Calculated properties

geikielite (MgTiO3) in R-3, on the r2SCAN structure by r2SCAN with independent particles and HSE06's gap, at long wavelengths => refractive index 2.05, birefringence 0.167; vs expt.: refractive index 2.19 (geikielite (hexagonal), mean index)
type-II clathrate Na3Si17 by RPBE => unit-cell edge length a 14.874 angstrom; vs expt.: a = 14.712 Å (clathrate-II, 300 K, synchrotron powder XRD)